GaRu$_{2}$Sc$_{3}$ (P4/mmm); r²SCAN; atomic volume 17.1 Å³/atom
B4PAs2Sb (Pmm2); GFN1-xTB (tight binding); lowest zone-center optical phonon frequency (negative if imaginary) 117.0 cm⁻¹
V3Ag2 (I4/mmm); HSE; calculated band gap 0.00 eV
LiInO2 (R-3m); r²SCAN (remark: doubtful); harmonic average of the effective mass of holes over crystal directions 1.165 m0
Ga$_{2}$RaH$_{6}$ (R3m); DD-RSH-CAM; calculated band gap 4.52 eV
Sc$_{6}$O (P-31m), at 1.5 GPa; r²SCAN; volumetric strain -2.014 %
BeK$_{2}$RbCsAs$_{2}$ (R3m); SCAN; harmonic average of the effective mass of holes over crystal directions 1.593 m0
Pb$_{2}$GeSi$_{9}$ (P3m1); PET-MAD-S 1.6 (machine-learned potential); Voigt–Reuss–Hill shear modulus 37.39 GPa; Young's modulus (Voigt–Reuss–Hill average) 95.00 GPa; single-crystal elastic constant C11 119.7 GPa; single-crystal elastic constant C12 42.95 GPa; single-crystal elastic constant C13 37.49 GPa; single-crystal elastic constant C33 147.4 GPa
tetragonal SrSnO3 (I4/mcm); HSE; atomic volume 13.2 Å³/atom [expt.: SrSnO3 (Pnma): volume = 13.13 Å³/atom (diffraction)]
NaBaAlH6 (F-43m); LDA; electron band mass 0.41 m0
RuNiCuAl3 (Amm2); GGA-PBEsol; atomic volume 13.0 Å³/atom
tantalum phosphide (I4$_{1}$md), -1.6% biaxial strain in the (001) plane; GGA-PBEsol (remark: without LO-TO splitting); highest-frequency Γ mode without LO–TO splitting 414 cm⁻¹ [expt.: unstrained TaP (I41md): highest zone-centre phonon = 411 cm⁻¹ (single crystal, Raman at room temperature)]